DFT results

When Li2SnTe3 (Cm, monoclinic) (Cm order) is calculated with GGA-PBEsol, the mean atomic volume is 31 Å3/atom. When Bi8NiRh2Zn (I4/mmm, tetragonal) is calculated with HSE, the softest optical mode frequency at q = 0 (negative if unstable) is 40.75 cm-1. We ran DFT-LDA on SZr (P4/nmm, tetragonal) (+3% biaxial strain in the (110) plane) and found that its density of electronic states g(E) within roughly 0.2 eV on either side of the Fermi level is 0.755 states/eV per atom and its mean magnitude of the group velocity on the Fermi surface is 4.158 10⁵ m/s. We ran PET-OMAD-S (machine-learned potential) on PtZn8 (I4/mmm, tetragonal) and found that its Hill shear modulus is 19.71 GPa, its modulus of elasticity (Hill average) is 55.68 GPa, its single-crystal elastic constant C11 is 128.0 GPa, its single-crystal elastic constant C12 is 84.85 GPa, its single-crystal elastic constant C13 is 102.8 GPa and its single-crystal elastic constant C33 is 122.4 GPa. When AsB2P (P3m1, trigonal) (-2.4% biaxial strain in the (0001) plane) is calculated with GGA-PBEsol, the E_strained − E_unstrained is 20.55 meV atom⁻¹ and the mean in-plane stress σ∥ (positive = tensile) is -11.34 GPa. We ran LDA (VWN) on GaNbO4 (Cmmm, orthorhombic) and found that its directional harmonic mean hole mass ⟨1/mh*⟩⁻¹ is 1.769 m_0. We ran r²SCAN on Gd2NiO5Pb (Immm, orthorhombic) (remark: doubtful: it includes the strain energy of another functional's geometry) and found that its ΔHf is -2.5 eV/atom. We ran DD-r2SCANH on C20H28F2O4 (P2_1/c, monoclinic) and found that its theoretical band gap is 7.2 eV. We ran rSCAN on Al2Ca2Te5 (P-3m1, trigonal) and found that its directional harmonic mean hole mass ⟨1/mh*⟩⁻¹ is 0.496 m_0. When Cd5Hg2STe6 (Cm) (+2.4% biaxial strain in the (001) plane) is calculated with HSE, the cell length a is 15.53 angstrom, the lattice parameter b is 4.690 angstrom, the unit-cell parameter c is 13.28 angstrom, the mass per unit volume is 6.064 g/cm^3, the ⟨dNN⟩ is 2.778 angstrom and the minimum first-shell distance around Te is 2.838 angstrom. Measurements on Ni2Zr (Fd-3m) find a volume of 13.84 Å³/atom (diffraction). We ran EAM (force field) on Ni2Zr (Fd-3m, cubic) and found that its mean atomic volume is 13 Å3/atom. We ran GGA-PBEsol on ordered PbS0.5Te0.5 (P4/mmm, tetragonal) and found that its K0 is 50 GPa. We ran MS1 on Nb5W2 (I4/mmm) and found that its density of electronic states g(E) within roughly 0.2 eV on either side of the Fermi level is 0.942 states/eV per atom. We ran r2SCAN+D3(BJ) on F6IrO2P (Cmmm, orthorhombic) and found that its theoretical band gap is 0.5 eV. When MnN2O2 (P-3m1, trigonal) is calculated with rev-vdW-DF2, the ΔHf is -1.0 eV/atom. We ran GGA-PBEsol on Lu2Ni4InSi3 (P-4m2) and found that its mean atomic volume is 15 Å3/atom. When C6H12P2O8 (P-1, triclinic) is calculated with DFT-LDA, the theoretical smallest valence-to-conduction band gap at the same k-point is 2.083 eV. We ran rVV10 on alpha-tetrathiafulvalene (C6H4S4) (P21/c) (at 8 GPa) and found that its theoretical smallest valence-to-conduction band gap at the same k-point is 0.683 eV. When Al6Ga2Ru (P-62m, hexagonal) is calculated with r2SCAN+rVV10, the density of electronic states g(E) within roughly 0.2 eV on either side of the Fermi level is 0.246 states/eV per atom. We ran r²SCAN on C3Ge3Si5Sn (P3m1, trigonal) and found that its cell length a is 3.255 angstrom, its unit-cell parameter c is 20.50 angstrom, its mass per unit volume is 4.528 g/cm^3 and its ⟨dNN⟩ is 2.117 angstrom. We ran r²SCAN on BiY (Pm-3m, cubic) and found that its mass per unit volume is 8.439 g/cm^3, its ⟨dNN⟩ is 3.364 angstrom, its cell length a is 3.884 angstrom and its average nearest-neighbor distance at the 8-coordinate Bi site is 3.364 angstrom. We ran HSE on CsInMo2O8 (P-3m1, trigonal) (-1.2% uniaxial strain along [11-20]) and found that its avg. transverse strain εT is 0.491 %. When Sr3Hg2P4 (C2/m) (on the lattice of Sr3Zn2P4) is calculated with r²SCAN, the K0 is 78 GPa. We ran DFT-LDA on Hf2RhHg3 (P4mm) and found that its reflectivity at 589 nm is 53.27 %, its real refractive index (589 nm) is 3.574, its extinction coefficient at 589 nm is 3.110, its real refractive index (193 nm) is 1.174 and its extinction coefficient at 193 nm is 1.944.